According to PET-OMat-S (machine-learned potential), zinc-blende InP [F-43m] (-2% uniaxial strain along [110]) (remark: without LO-TO splitting) has a highest phonon wavenumber at q = 0 (without LO–TO splitting) of 289 1/cm. Experimentally, InP (F-43m) has a highest zone-centre phonon of 304 cm⁻¹ (at room temperature, by Raman scattering, on a single crystal).
At the PBEsol level, AlGaIn₂O₆ [P6̄m2] (remark: without LO-TO splitting) shows a highest phonon wavenumber at q = 0 (without LO–TO splitting) of 717 1/cm.
At the MACE-MPA-0 (machine-learned potential) level, Bi$_{3}$InO$_{4}$Se$_{2}$ [Amm2] (remark: without LO-TO splitting) shows a highest phonon wavenumber at q = 0 (without LO–TO splitting) of 484 1/cm.
According to PBEsol, ordered Si$_{0.5}$Sn$_{0.5}$ [Pmma] (-3.6% biaxial strain in the (100) plane, other dimensions held) (remark: without LO-TO splitting) has a highest phonon wavenumber at q = 0 (without LO–TO splitting) of 445 1/cm.
At the PET-MAD-S 1.6 (machine-learned potential) level, ordered ZnSe$_{0.5}$Te$_{0.5}$ [P3m1] (-1.5% biaxial strain in the (11-20) plane, other dimensions held) (remark: without LO-TO splitting) shows a highest phonon wavenumber at q = 0 (without LO–TO splitting) of 219 1/cm.
At the MACE-MPA-0 (machine-learned potential) level, B$_{6}$La [Pm$\bar{3}$m] (on the lattice of CaB6) (remark: without LO-TO splitting) shows a highest phonon wavenumber at q = 0 (without LO–TO splitting) of 1303 1/cm. Measurements on unstrained B6La (Pm-3m) find a highest zone-centre phonon of 1234 cm⁻¹ (powder, Raman scattering).
At the PBE level, ClCuLaN [R3m] (remark: without LO-TO splitting) shows a highest phonon wavenumber at q = 0 (without LO–TO splitting) of 637 1/cm.
According to PET-OMat-S (machine-learned potential), Ge$_{2}$N$_{4}$Sn [Pm] (remark: without LO-TO splitting) has a highest phonon wavenumber at q = 0 (without LO–TO splitting) of 843 1/cm.
At the rigid-ion Morse (force field) level, MgCo2O3 [P3m1] (remark: not the ground state; without LO-TO splitting) shows a highest phonon wavenumber at q = 0 (without LO–TO splitting) of 646 1/cm.
According to LDA, B2 RuTa [Pm$\bar{3}$m] (remark: without LO-TO splitting) has a highest phonon wavenumber at q = 0 (without LO–TO splitting) of 141 1/cm.
At the PET-MAD-S 1.6 (machine-learned potential) level, HfSi$_{4}$Ta$_{3}$ [Pmm2] (remark: doubtful: it relaxed to a cell whose proportions differ from the given one's by over 8%; without LO-TO splitting) shows a highest phonon wavenumber at q = 0 (without LO–TO splitting) of 422 1/cm.
At the PBEsol level, dolomite (C$_{2}$CaMgO$_{6}$) (remark: without LO-TO splitting) shows a highest phonon wavenumber at q = 0 (without LO–TO splitting) of 1441 1/cm. Experimentally, it has a highest zone-centre phonon of 1441 cm⁻¹ (295 K, Raman).